First-principles data

compound  symmetry  method  remark  volume [Å³/atom]  expt.
Ca6S5  C2/m  PET-MAD-S 1.6+D3(BJ) (machine-learned potential)  -  24.5  -
Zr7ScPb8  Cm  DFT (PBEsol)  -  23.9  -
Zr4CoPt  P4/mcc  DFT (PBEsol)  -  18.7  -
K2MgH4  I4/mmm  DFT (r2SCAN)  -  15.5  volume = 15.82 Å³/atom (diffraction)
Ba3SrNi2H8  Amm2  hybrid DFT (HSE06)  -  16.4  -
Al3B2As5  I-4m2  DFT (PBEsol)  -  18.8  -
Ni3AgSn2Bi  Cm  DFT (r2SCAN)  -  17.9  -
BN  P-6m2  r2SCAN+rVV10  -  8.7  BN (F-43m): volume = 5.91 Å³/atom (diffraction)
V3NbCo2  P4/mmm  DFT (r2SCAN)  doubtful  13.3  -
Fe4Co6Ni5Pd  P1  MACE-MPA-0 (machine-learned potential)  -  11.6  -
Heusler DyPd2In  -  MACE-MPA-0 (machine-learned potential)  -  19.7  volume = 18.97 Å³/atom (diffraction)
BaSrAg6In  P3m1  r2SCAN+SOC  -  24.0  -